Calculated properties

Q: What does DFT-HSE06 give for NiCoP (P4/nmm)?
A: The near-Fermi-level density of states (DOS, window half-width ≈ 0.2 eV) is 0.070 states/eV per atom.

Task: estimate the r2SCAN+rVV10 result for Ni₂RuTi₂Si₅ (I4mm) (I4mm order with 69% unlike pairs).
Answer: near-Fermi-level density of states (DOS, window half-width ≈ 0.4 eV) 0.447 states/eV per atom and energy relative to the ordered P4/mmm structure 9.121 meV/atom

Task: estimate the DFT-PBEsol result for Ag₅K₇Sb₄O₁₆ (P2).
Answer: m_e* 0.51 m₀

Task: estimate the HSEsol result for kesterite copper zinc tin selenide (+3% shear strain between [100] and [001]).
Answer: computed bandgap energy 0.65 eV
In the lab, unstrained Cu2ZnSnSe4 (kesterite, I-4) shows a band gap of 1.0 eV (approximate value).

Q: What does DFT-PBEsol give for Al₉NiRu₂Ti₄ (P4mm)?
A: The bulk modulus K is 139 GPa.

Task: estimate the EAM (force field) result for ordered W₀.₅Mo₀.₅Pt (Cmmm).
Answer: lowest zone-center optical phonon frequency (negative if imaginary) -27.41 cm-1

Task: estimate the DFT-PBEsol result for NiCo₃Pd₃ (Fmm2) (on the lattice of Fe3Co3Ni).
Answer: magnetization M 0.92 μ_B/atom

Q: What does DFT-r2SCAN give for Co₃Si (Cmcm)?
A: The magnetization M is 0.84 μ_B/atom.

Q: What does DFT-r2SCAN give for ordered Ti₀.₇₅Hf₀.₂₅Mn (Fmmm) (remark: doubtful: it includes the strain energy of another functional's geometry)?
A: The ΔH_f is -0.06 eV atom⁻¹.

Task: estimate the r2SCAN-L result for MnPd8 (I4/mmm) (spins ferromagnetic).
Answer: magnetization M 0.67 μ_B/atom

Task: estimate the DFT-r2SCAN result for WCoF₆ (R3̄).
Answer: maximum site-projected spin moment 2.693 μ_B

Q: What does B3LYP give for Cs2ReF6 (P-3m1)?
A: The magnetization M is 0.33 μ_B/atom.

Q: What does SCAN give for Ca2CdSeO6 (Fm-3m)?
A: The computed E_g^dir is 1.216 eV.

Task: estimate the DFT (LDA) result for carbon dioxide (CO₂) (Pbcn) (at 2 GPa).
Answer: average volume per atom 11.4 Å³ per atom
Experiment gives CO2 (Pa-3) at ambient pressure a volume of 14.82 Å³/atom (150 K, diffraction).

Q: What does DFT-HSE06 give for InPd₈ (I4/mmm)?
A: The near-Fermi-level density of states (DOS, window half-width ≈ 0.2 eV) is 0.725 states/eV per atom.

Task: estimate the CHGNet 0.3.0 (machine-learned potential) result for Rb3ErV2O8 (P-3m1) (remark: not the ground state).
Answer: average volume per atom 18.3 Å³ per atom